DFT results

According to SevenNet-0 (machine-learned potential), In₂SiSTe₂ [P3m1] has an E_f of -0.15 eV per atom. According to PBEsol+SOC, VRuIr₂O₈ [Immm] has a net magnetization of 0.06 Bohr magnetons per atom. At the DFT (PBEsol) level, langasite-type Ca₃Al₃Si₂TaO₁₄ shows an electron effective mass of 1.55 m0. According to DFT (LDA), Ga₅AlP₄As₂ [P3m1] has an E_f of -0.26 eV per atom. According to DFT (PBEsol), BaSr2CaTe4 [P2/m] has a harmonic average of the effective mass of holes over crystal directions of 0.355 m0, an arithmetic mean of the Voigt and Reuss shear moduli of 21.05 GPa, an isotropic Young's modulus in the Voigt–Reuss–Hill (VRH) scheme of 52.78 GPa, a Voigt-Reuss-Hill Poisson ratio ν_VRH of 0.254 and an isotropic aggregate VP of 3.598 km/s. According to r2SCAN+D3(BJ), In₃GaTeSe₂S [Cm] has an E_f of -0.59 eV per atom. At the DFT (r2SCAN) level, Au3Ag3Sn2 [P-6m2] shows a theoretical electronic band gap of 0.00 eV. According to CHGNet 0.3.0 (machine-learned potential), Ti₂CSb [P6₃/mmc] has a cell volume per atom of 15.3 Å3/atom. At the DFT (PBEsol) level, SrHg₂Si₂ [I4/mmm] shows a DOS near EF (about ±0.2 eV) of 0.344 states/eV per atom. At the hybrid DFT (HSE06) level, LiGaSi [P63/mmc] shows a theoretical direct gap Eg,dir of 0.959 eV. Experimentally, unstrained InSb (F-43m) has a highest zone-centre phonon of 184.8 cm⁻¹. At the DFT (PBEsol) level, InSb (+1% biaxial strain parallel to (001)) (remark: without LO-TO splitting) shows a highest phonon wavenumber at q = 0 (without LO–TO splitting) of 171 1/cm. At the HSE06+D3(BJ) level, AsPTe₃ [Cm] (remark: doubtful) shows a harmonic average of the effective mass of holes over crystal directions of 0.122 m0.